{"formula": "monoclinic Rb₂Na₄Ag₂SO₃", "sg": "#6", "xc": "LDA", "hole mass (harmonic mean over directions) [m_e]": 1.688}
{"formula": "orthorhombic MoTi₃Si₄", "sg": "#25", "xc": "PBEsol", "elastic Debye temperature [K]": 540.7}
{"formula": "tetragonal RuRhPt₄Al₆", "sg": "#139", "xc": "rev-vdW-DF2", "volume [Å³/atom]": 14.2}
{"formula": "monoclinic Ba₂AuIn₃", "sg": "#8", "xc": "CHGNet 0.3.0 (machine-learned potential)", "lowest optical phonon at the zone centre (negative if imaginary) [cm⁻¹]": 24.19}
{"formula": "HfSH2", "sg": "R3m", "case": "on the lattice of HfSeH2", "xc": "PBEsol", "computed smallest direct gap [eV]": 0.441}
{"formula": "tetragonal LaRuCoAs₂", "sg": "#119", "xc": "r²SCAN", "resistivity times mean free path, ρλ (along c) [10⁻¹⁶ Ω m²]": 13.60}
{"formula": "tetragonal ScZr₂Si", "sg": "#119", "case": "on the lattice of ScZr2Al", "xc": "PET-OMAD-S (machine-learned potential)", "lowest optical phonon at the zone centre (negative if imaginary) [cm⁻¹]": 127.4}
{"formula": "beta-NaFeO2-type MgSiN₂", "case": "+2.25% biaxial strain in the (100) plane, other dimensions held", "xc": "PBEsol", "static permittivity": 9.5, "experimental value": "unstrained MgSiN2 (Pna21): static permittivity 9.5 (powder)"}
{"formula": "LiCaScF6", "sg": "P3", "xc": "r²SCAN", "remark": "doubtful", "mean electron mass [m_e]": 4.42}
{"formula": "monoclinic ordered In₀.₂₅Ga₀.₅Al₀.₂₅As₀.₇₅P₀.₂₅", "sg": "#8", "xc": "r²SCAN", "highest zone-centre vibration of the computed cell [cm⁻¹]": 391.5, "energy of mixing from InGa2AlP4 and InGa2AlAs4 in the P-42m structure [meV/atom]": 5.108}
{"formula": "tetragonal BaLaV₂O₅", "sg": "#123", "xc": "MS1", "computed band gap [eV]": 0.00}
{"formula": "monoclinic Nb₂Pd", "sg": "#12", "xc": "HSE06", "density of states within about 0.4 eV of the Fermi level [states/eV per atom]": 0.601}